## InGa3PSb2As (Pmm2), ε_[001] = -1%, uniaxial
SevenNet-l3i5 (machine-learned potential) results
V/N: 27.1 Å³ per atom

## SrAl4O7 (C2/c), (001) plane strained biaxially by +1%
r²SCAN results
low-frequency dielectric constant: 7.4

## Ba2ScAuO6 (Fm-3m)
LDA results
remark: doubtful
one-third of the trace of the high-frequency dielectric tensor: 6.625
mean long-wavelength refractive index: 2.574

## ordered PbSe0.5Te0.5 (R-3m)
GGA-PBEsol results
isotropic shear modulus μ (Hill approximation): 28.49 GPa
Hill-averaged Young's modulus: 71.64 GPa
c11: 85.93 GPa
c12: 23.84 GPa
c13: 38.33 GPa

## ordered Ba0.25Ca0.75Se (P4/mmm)
AM05 results
directionally averaged hole effective mass (harmonic mean): 0.388 m0
isotropic shear modulus μ (Hill approximation): 28.87 GPa
Hill-averaged Young's modulus: 71.62 GPa
c11: 81.30 GPa
c12: 40.23 GPa

## Ni3Ag (Pm-3m)
GGA-PBEsol results
net magnetization: 0.37 μ_B/atom

## Mg6CuAl (Amm2)
r²SCAN results
remark: doubtful
DOS within ~0.2 eV of EF: 0.281 states/eV per atom

## LaAlGe (P-6m2)
GGA-PBEsol results
V/N: 22.8 Å³ per atom
expt.: LaAlGe (I41md): volume 23.23 Å³/atom (diffraction)

## B19 VPt, ε_[010] = -1.6%, uniaxial
r²SCAN results
DOS within ~0.2 eV of EF: 0.958 states/eV per atom
mean carrier speed at the Fermi energy: 3.319 10⁵ m/s
E_strained − E_unstrained: 6.081 meV/atom
applied uniaxial stress (σ > 0 for tension): -8.646 GPa

## HfRu2Si2 (I4/mmm)
HSE results
DOS within ~0.2 eV of EF: 0.233 states/eV per atom
isotropic shear modulus μ (Hill approximation): 98.64 GPa
Hill-averaged Young's modulus: 256.8 GPa
c11: 345.3 GPa
c12: 165.2 GPa
c13: 139.6 GPa

## Ag3Te2 (P4mm)
GGA-PBEsol results
theoretical VBM–CBM gap: 0.00 eV

## CsRbLi2Br4 (Amm2)
HSE results
E_form: -1.84 eV per atom

## Pb3Mg2S5 (R-3m)
r²SCAN results
theoretical density: 6.005 g cm⁻³
average distance from each atom to its closest neighbor: 2.789 Å
cell length a: 3.982 Å
lattice parameter c: 50.18 Å
mean distance between the magnesium site and the 6 closest atoms: 2.686 Å

## L21 MnFe2Si, (110) plane strained biaxially by -0.8%
GGA-PBEsol results
net magnetization: 0.75 μ_B/atom
expt.: unstrained MnFe2Si (Fm-3m): saturation moment per atom 0.4625 μB (2 K, spontaneous magnetization)

## SrSbNO2 (Ima2)
HSE results
E_form: -1.31 eV per atom

## CsRb5Au2Br4 (C2/m)
r²SCAN+D4 results
low-frequency dielectric constant: 5.2

## SiC (Pnnm), at 3 GPa
GGA-PBEsol results
remark: without LO-TO splitting
highest Γ-point phonon frequency: 963 1/cm
expt.: SiC (3C (zinc blende), F-43m) at ambient pressure: highest zone-centre phonon 797.5 cm⁻¹ (292 K, FTIR reflectance)

## KAuC2 (P4_2/mmc), (001) plane strained biaxially by -1.2%
r²SCAN results
V/N: 24.3 Å³ per atom

## MgMoSe4 (C2/c), (010) plane strained biaxially by +1.5%
HSE results
theoretical VBM–CBM gap: 0.35 eV

## YbMn2Sb2 (P-3m1)
WC results
net magnetization: 0.00 μ_B/atom

## LaPd4Cu (Cmmm)
LDA results
DOS within ~0.2 eV of EF: 0.509 states/eV per atom

## ordered In0.8Ga0.2P (I-4), ε_[100] = -4.5%, uniaxial
HSE results
theoretical VBM–CBM gap: 1.45 eV
expt.: unstrained In0.8Ga0.2P (alloy, F-43m): band gap 1.54 eV (single crystal, 300 K, direct, absorption)

## GaBi (P4/nmm), on the lattice of InBi
sX-LDA results
theoretical VBM–CBM gap: 0.00 eV

## MgCd2STe2 (P3m1)
N12 results
remark: without LO-TO splitting
highest Γ-point phonon frequency: 273 1/cm